First-principles data

RuCuAl₂ (P4/mmm); TPSS; calculated band gap Eg 0.00 eV
Sr₂MnCoO₆ (Fm3̄m); DFT (PBE); unit-cell parameter a 7.694 Å; mass density 5.617 g cm⁻³; average distance from each atom to its closest neighbor 2.080 Å; min. O–1NN distance 1.919 Å; longest center-to-vertex distance in the O coordination polyhedron 1.928 Å
SnSiGe (Cm), (100) in-plane biaxial strain of +0.8%; DFT (PBE); lowest zone-centre optic mode frequency (negative when imaginary) 60.64 cm-1
WMoSe4, sheet; DFT (PBE); formation energy from the elements -0.61 eV per atom
ordered Ta₀.₅Nb₀.₅C (R3̄m), +1% strain applied along the [112̄0] axis; PET-OMat-S (machine-learned potential); energy difference ΔE with respect to the unstrained lattice 1.352 meV per atom; uniaxial stress (tension positive) 3.803 GPa
tetragonal potassium hexabromostannate (P4/mnc), (001) in-plane biaxial strain of +2.4%; DFT (PBE); energy difference ΔE with respect to the unstrained lattice 1.095 meV per atom; mean biaxial stress (tension positive) 0.218 GPa
YTaO4 (P-4m2); MACE-MPA-0 (machine-learned potential); average volume per atom 11.7 Å3/atom; vs experiment: YTaO4 (P2/c): volume 12.25 Å³/atom (diffraction)
LiGaO2 (P4/mmm); PBEsol+D3(BJ); average electron effective mass 0.16 m_0
CoPdSi₂ (P2₁), (001) in-plane biaxial strain of -1%; DFT (PBEsol); unit-cell parameter a 4.544 Å; lattice constant b 4.566 Å; lattice parameter c 4.668 Å; mass density 7.599 g cm⁻³; average distance from each atom to its closest neighbor 2.373 Å; min. Co–1NN distance 2.337 Å
silicon carbide (P6̄m2); MS2 (remark: doubtful: it includes the strain energy of another functional's geometry); total-energy difference E − E_Cm 500.6 meV per atom
ordered Al₀.₅Ga₀.₅As (P4̄m2), lattice fixed to that of AlGaP₂; DFT-LDA; reciprocal of the direction-averaged inverse hole effective mass 0.201 m_0
B2 nickel monoaluminide (Pm3̄m), lattice fixed to that of NiGa; DFT (PBE); average distance from each atom to its closest neighbor 2.529 Å; avg. NN distance at the Al site (8 neighbors) 2.529 Å
antifluorite sodium sulfide; DFT (PBE); arithmetic mean of the Voigt and Reuss shear moduli 18.05 GPa; modulus of elasticity (Hill average) 44.62 GPa; C11 53.71 GPa; C12 15.37 GPa; C44 17.34 GPa; vs experiment: C11 81.4 GPa (antifluorite), C12 33.4 GPa (antifluorite), C44 21.3 GPa (antifluorite)
BiSb (P21/m), -2% uniaxial strain along [001]; DFT (r2SCAN); calculated band gap Eg 0.00 eV
SnPb₃Se₂Te₂ (Pm); rVV10; average volume per atom 33.2 Å3/atom
lead selenide, 2D sheet; HSE06@PBE; calculated band gap Eg 1.59 eV
MgCdSnGeO₆ (R3); DFT-LDA; average electron effective mass 0.23 m_0
ordered Mg₀.₅Zn₀.₅O (Cm), (100) in-plane biaxial strain of +1%; PET-MAD-S 1.6 (machine-learned potential); average volume per atom 11.9 Å3/atom
WMoSSe₃ (Cm); PET-OMat-S+D3(BJ) (machine-learned potential); lowest zone-centre optic mode frequency (negative when imaginary) 24.00 cm-1
NbSi₆C₇ (R3m); DFT (PBEsol); electronic density of states near the Fermi level (within about 0.4 eV) 0.175 states/eV per atom
GaAl₂BN₄ (Amm2); MACE-MPA-0+D3(BJ) (machine-learned potential); formation energy from the elements -0.55 eV per atom
SrNbO₃ (P4/mbm); DFT (PBE); formation energy from the elements -2.96 eV per atom
Re₃Fe₃Pd₂ (Amm2); MACE-MPA-0 (machine-learned potential) (remark: without LO-TO splitting); ω_max(Γ) 197 cm-1
ScTaFe3Pt3 (P-4m2); PET-OMat-S (machine-learned potential); average volume per atom 14.7 Å3/atom